Simulation summary

formula; symmetry; case; experimental value; method; remark; result
AlTaN2O; Cc; (010) surface, 12.2 Å film; -; r2SCAN; -; IP 5.27 eV
ordered NaCl0.2Br0.8(100); I4/mmm; 8.4 Å film; -; HSE06; -; calculated direct band gap 4.785 eV
vanadium selenide (VSe2); P-3m1; point defect As(Se), 1 in 18; -; PBE+D3(BJ); -; "mean density of states in a window of roughly ±0.4 eV centred on E_F 0.649 states/eV per atom; near-E_F spin polarization 3.76 %; maximum local spin moment 0.590 μ_B"
zinc-blende AlAs; F-43m; -; volume = 22.67 Å³/atom (diffraction); RPBE; -; mean atomic volume 24.1 Å3/atom
SrAlSi; P-6m2; Sb substituting for Si, 1 in 8; -; PBE; -; substitution energy E_sub 0.16 eV
titanium tantalum niobium carbide (TiTaNbC3); P3m1; point defect Nb(Ti)^0, 24-atom cell, from the pure elements; -; PET-OMat-S (machine-learned potential); -; ΔE_f 0.85 eV
LiSbSeS; Pm; -; -; r2SCAN; -; mean atomic volume 23.6 Å3/atom
TiO2; P3121; N substituting for O, 1 in 18; -; SevenNet-l3i5 (machine-learned potential); -; substitution energy E_sub 4.81 eV
C40 CrSi2; P6222; neutral Cr vacancy, 27-atom cell, Si-rich; -; PBE; -; ΔE_f 1.68 eV
Tl2BiAsCl8; Immm; -; -; LDA; -; electron effective mass 0.42 mₑ
indium telluride (In2Te5); I4/m; (100) surface plane, 4.0 Å film; -; PBE+D3(BJ); doubtful: it includes the strain energy of another functional's geometry; E_surf 0.51 J/m2
lanthanum yttrium oxide (LaYO3); P3m1; -; -; HSE06; -; "calculated largest gap near E_F 5.634 eV; calculated HOMO-LUMO gap 5.634 eV"
Ta(001); Im-3m; 10.0 Å film; -; r2SCAN; -; mean density of states in a window of roughly ±0.2 eV centred on E_F 0.821 states/eV per atom
fcc Ni; -; point defect v(Ni)^0, 27-atom cell; -; PBE; -; "average outward movement of the atoms coordinating the defect site -0.027 Å; largest displacement magnitude among host-lattice atoms 0.027 Å"
ordered Mg0.8Zn0.2O; R-3m; point defect N(O) (site 3 of 3), 1 in 20; -; PBE; -; "lattice parameter a 3.020 Å; lattice constant c 37.09 Å; mean dopant–neighbour distance over the 6 closest atoms 2.137 Å; volume change per atom 0.362 %"
In2AlBO6; R32; -; -; MACE-MPA-0 (machine-learned potential); -; "polycrystalline shear modulus in the Voigt-Reuss-Hill approximation 52.97 GPa; Hill-averaged Young's modulus 141.0 GPa; highest Γ-point phonon frequency of the simulation cell 1079 cm-1; Poisson's ratio (Hill) 0.331; v_L (polycrystal) 6.375 km s⁻¹; speed of sound (shear waves, polycrystal) 3.205 km s⁻¹"
tetragonal SiS2; I-42d; (110) surface, 12.0 Å film; -; PBEsol+D3(BJ); doubtful: it includes the strain energy of another functional's geometry; E_surf 0.84 J/m2
alpha-LiAlO2; R-3m; (11-20) surface, 9.8 Å film; -; rSCAN; -; IP 6.11 eV
ordered In0.8Al0.2P(100); I-4; 9.3 Å film; -; PBE+D3(BJ); -; electron affinity (EA) 3.32 eV
cobalt nickel platinum silicide (CoNiPt6Si8); Cm; -; -; r2SCAN; -; "average distance from Ni to its 10 nearest neighbors 2.577 Å; average distance from Co to its 10 nearest neighbors 2.565 Å"
Au-Cu compound AuCu5; P2/m; -; -; PET-MAD-S 1.6 (machine-learned potential); -; mean atomic volume 12.7 Å3/atom
gold chromium oxide (AuCrO2); R-3m; point defect v(O)^0, 28-atom cell; -; PBE; -; "average outward movement of the atoms coordinating the defect site -0.245 Å; largest displacement magnitude among host-lattice atoms 0.957 Å"
InAlAsBi; R3m; point defect Se(As), 1 in 7; -; r2SCAN; -; substitution energy E_sub 0.11 eV
CoCrS2Br2; Pmm2; -; -; rev-vdW-DF2; -; mean atomic volume 20.8 Å3/atom